Be5Sc (P6/mmm); PBE; V/N 10 Å3/atom
LaBi2O4Cl (P4/mmm, No. 123); PBE; V/N 18 Å3/atom
RuO2 (P42/mnm); PBEsol; V/N 10 Å3/atom [observed: volume = 10.45 Å³/atom (diffraction)]
ZnF2 (zinc fluoride) (Fm-3m, No. 225), at 2.5 GPa; PET-OMAD-S (machine-learned potential); V/N 10 Å3/atom [observed: ZnF2 (P42/mnm) at ambient pressure: volume = 11.55 Å³/atom (diffraction)]
Pd-Fe compound PdFe (Pm-3m, No. 221); PBE (remark: not the ground state); V/N 14 Å3/atom
LaRe3Si2 (lanthanum rhenium silicide) (P6/mmm, No. 191); PBEsol; V/N 17 Å3/atom
In3GaAlSb5 (indium gallium aluminum antimonide) (R3m, No. 160); LDA; V/N 32 Å3/atom
PtPdSi2 (P21/m), -1.2% uniaxial strain along [001]; PET-OMat-S (machine-learned potential); V/N 15 Å3/atom
Fe2AlO4 spinel, -0.75% biaxial strain in the (111) plane; CHGNet 0.3.0 (machine-learned potential); V/N 10 Å3/atom
YAl2N3 (Cmc21); PET-MAD-S 1.6 (machine-learned potential); V/N 12 Å3/atom
SnZn3O4 (tin zinc oxide) (P3m1, No. 156); PBEsol; V/N 13 Å3/atom
Fe5CoNi2B8 (Pm), +2% uniaxial strain along [100]; PBEsol; V/N 8 Å3/atom
InGa2N3 (P3m1), -2.4% uniaxial strain along [1-100]; GFN1-xTB (tight binding); V/N 14 Å3/atom
Pb7S5Te2 (C2/m, No. 12), -0.75% uniaxial strain along [010]; PET-OMat-S (machine-learned potential); V/N 29 Å3/atom
Ba2HfO4 (barium hafnium oxide) (I4/mmm, No. 139), at 12 GPa; MACE-MPA-0 (machine-learned potential); V/N 16 Å3/atom
wurtzite ZnO; PBE; V/N 12 Å3/atom [observed: volume = 11.80 Å³/atom (diffraction)]
Pd-Ag-Au-In compound Pd3AgAuIn (P3m1, No. 156); PBEsol; V/N 16 Å3/atom
Ba3SrHf2O8 (barium strontium hafnium oxide) (Amm2, No. 38); MACE-MPA-0 (machine-learned potential); V/N 17 Å3/atom
PbGeSiO6 (P2); r²SCAN; V/N 18 Å3/atom
Ta2O5 (tantalum oxide) (Cmmm, No. 65); rev-vdW-DF2; V/N 14 Å3/atom [observed: Ta2O5 (Pmmm): volume = 12.73 Å³/atom (diffraction)]
YCo4B (yttrium cobalt boride) (P6/mmm, No. 191); PBEsol; V/N 12 Å3/atom [observed: volume = 12.54 Å³/atom (diffraction)]
GaIn5N6 (gallium indium nitride) (P3m1, No. 156), -2.4% uniaxial strain along [0001]; PBEsol; V/N 15 Å3/atom
Y-Hg compound YHg (R-3m, No. 166); r²SCAN; V/N 28 Å3/atom [observed: YHg (Pm-3m): volume = 24.92 Å³/atom (diffraction)]
Ta3Ir3Ge2Si (P-6); PBEsol; V/N 15 Å3/atom
TiSiC2 (P3m1); MACE-MPA-0 (machine-learned potential); V/N 12 Å3/atom
InGa3Se3S (P3m1, No. 156); PET-OMat-S+D3(BJ) (machine-learned potential); V/N 25 Å3/atom
ZrO2 (P42/nmc); rigid-ion Morse (force field) (remark: doubtful); V/N 11 Å3/atom [observed: volume = 11.16 Å³/atom (diffraction)]
MgAg2Cd (Fm-3m); r²SCAN; V/N 18 Å3/atom [observed: volume = 18.29 Å³/atom (diffraction)]
AlN (aluminum nitride) (P-6m2, No. 187); LDA; V/N 11 Å3/atom [observed: AlN (P63mc): volume = 10.43 Å³/atom (diffraction)]
Ca3NiO4F (I4/mcm, No. 140); PBE+U; V/N 13 Å3/atom
fcc Ag; PBEsol; V/N 17 Å3/atom [observed: volume = 16.87 Å³/atom (diffraction)]
ScGeSbTe4 (I-4m2, No. 119), -0.75% biaxial strain in the (001) plane; PET-OMAD-S (machine-learned potential); V/N 29 Å3/atom